Simulation summary

According to r2SCAN, from the Fermi surface, InSb₄Te₇ (P-3m1, no. 164) has an average unscreened plasma frequency of 1.58 eV.

At the r2SCAN, intrinsic part, bands filled at 300 K level, GaSnSb (I4mm, no. 107) shows a r2SCAN spin Hall conductivity with spin polarization parallel to the spin current of 196 ħ/e S/cm and an intrinsic spin Hall conductivity calculated with r²SCAN of 207 ħ/e S/cm.

According to r²SCAN, Cu₃SbSe₄ (I-42m, no. 121) has a ħω_p (r²SCAN) of 1.79 eV, a line resistivity at 8 nm linewidth and 300 K (square cross-section, r2SCAN) of 122.5 micro-ohm cm, a phonon-limited electrical resistivity at 77 K from the Ziman formula of 13.88 micro-ohm cm, a r2SCAN Drude scattering time τ at 300 K of 20.8 fs, a r2SCAN relative temperature coefficient of the electron-phonon resistivity, d(ln ρ)/dT, at 300 K of 0.350 % per K and a resistivity anisotropy ρ_max/ρ_min (r2SCAN) of 1.46.

In experiments on AlN (P63mc), the volume is 10.43 Å³/atom (diffraction). According to first-order quasi-harmonic phonons in HSE06 (with r2SCAN's k-mesh correction), wurtzite aluminum nitride (P6₃mc, no. 186) has a V(300 K) from first-order QHA with HSE06 of 10.46 Å3/atom and a fraction of the positive contribution to thermal expansion canceled by modes with negative Grüneisen parameters at 300 K (HSE06) of 3 %.

According to r²SCAN, skutterudite cobalt triarsenide has a magnetization M of 0.00 μ_B/atom.

At the r²SCAN level, MnP-type molybdenum monoarsenide (Pnma, no. 62) shows an electrical resistivity of a square nanowire 8 nm wide at 300 K (r2SCAN, with any SOC correction) of 63.0 micro-ohm cm, a Drude scattering time τ at 300 K of 9.3 fs, a phonon-limited resistivity at 77 K from the Ziman formula (r2SCAN, including any spin-orbit correction) of 8.43 micro-ohm cm, a ħω_p (r²SCAN) of 3.06 eV, a temperature coefficient of the phonon-limited resistivity at 300 K (r2SCAN, with any spin-orbit correction) of 0.365 % per K and a ρ_max/ρ_min over directions (r2SCAN, SOC-corrected where applicable) of 1.88.

According to r²SCAN, Ca₃RhC₄ (Immm, no. 71) has a signed spin polarisation of the current (majority +, minority −) of 0.00 %, a lowest plasma frequency ω_p along any direction of 1.42 eV, a highest Drude plasma frequency along any direction of 4.97 eV, a product of bulk resistivity and electron mean free path of 16.8 10⁻¹⁶ Ω m², a best-axis resistivity scaling figure of merit ρ_0 × λ of 8.6 10⁻¹⁶ Ω m² and a resistivity × electron MFP, worst axis of 77.1 10⁻¹⁶ Ω m².

At the G0W0 from r2SCAN (with r2SCAN's spin-orbit coupling added) level, Cd₂ZnSe₃ (Imm2, no. 44) shows a calculated lowest direct G₀W₀ quasiparticle gap including SOC of 1.77 eV and a calculated ΔE_g (direct minus fundamental, SOC-corrected G0W0) of 0.00 eV.

At the r²SCAN level, the (001) surface of NiZnAl₄ (I4/mcm, no. 140) (non-spin-polarized) shows a surface energy γ of 1.28 J/m^2.

According to r²SCAN, the (11-1) surface of In₂Ta₃Cl₉ (C2/m, no. 12) has a surface energy γ of 0.08 J/m^2.

According to r²SCAN, Y₂Th (R-3m, no. 166) has a mean atomic volume of 32.5 Å3/atom.

At the r²SCAN level, rock-salt CaTe (Fm-3m) shows a clamped-ion permittivity ε_∞ computed with the r2SCAN functional of 5.93.

According to Eliashberg theory (on r2SCAN's linear response, with PBEsol's spin-orbit correction), Ta₂W₃Re₂ (I4/mmm, no. 139) (spin-orbit: if heavy) has an intrinsic coherence length ξ_0 (r²SCAN, SOC-corrected where applicable) of 396 nm, a relative width of the superconducting gap distribution on the Fermi surface in r2SCAN, with any spin-orbit coupling correction of 136 % and a λ_ep⟨(ħω)²⟩ in r²SCAN, including any correction for spin–orbit coupling of 162 meV².

According to r²SCAN, Cr₃Rh₇ (Amm2, no. 38) has a formation energy of -0.10 eV atom⁻¹.

At the TASK level, apatite calcium fluoride phosphate shows a calculated band gap E_g of 8.22 eV.

According to r²SCAN, KPb (I4₁/acd, no. 142) has a shear modulus of 8 GPa and a Young's modulus of 20 GPa.

At the r²SCAN level, CaAg10Al2 (Fmmm) shows a mean atomic volume of 18.4 Å3/atom.

At the r²SCAN level, the (10-11) surface of BaCu₂GeS₄ (P3₁21, no. 152) (remark: may be polar) shows a surface energy γ of 0.57 J/m^2.

At the r²SCAN level, LiPN₂ (I-42d, no. 122) shows a lattice thermal conductivity κ_a at 300 K from r2SCAN BTE calculations of 42.30 W/m·K, a lattice thermal cond. κ_latt ∥ b (T = 300 K, r2SCAN, Boltzmann eq.) of 42.30 W/m·K, a κ_L,c(300 K) from DFT (r2SCAN) + phonon BTE of 46.84 W/m·K, a Λ_50 at 300 K (phonon BTE, r2SCAN) of 66.0 nm, a κ_L (avg., isotopically pure, 300 K, r2SCAN-BTE) of 45.86 W/m·K and a 4-phonon to total scattering rate ratio for heat-carrying modes (phonon BTE, r2SCAN, 300 K) of 3.9 %.

At the r²SCAN level, Hf₃MnPt₁₂ (P4/mmm, no. 123) shows a density of 19.23 g/cc, a formation energy with respect to competing phases of -2 meV/atom, a cohesive energy of 6.66 eV atom⁻¹ and a density of states at the Fermi energy of 0.43 per eV per atom.

According to HSE06, Zn₅OS₄ (I-4m2, no. 119) has a calculated band gap E_g of 2.79 eV.

At the r²SCAN level, Sc₃Rh₄Al (R-3m, no. 166) shows a mean atomic volume of 15.7 Å3/atom.

According to r²SCAN, Ca3Al2N4 (C2/c) has a formation energy of -1.33 eV atom⁻¹.

At the r2SCAN+rVV10 level, HgCd2Te2Se (I-4m2) shows a shear modulus of 14 GPa and a Young's modulus of 37 GPa.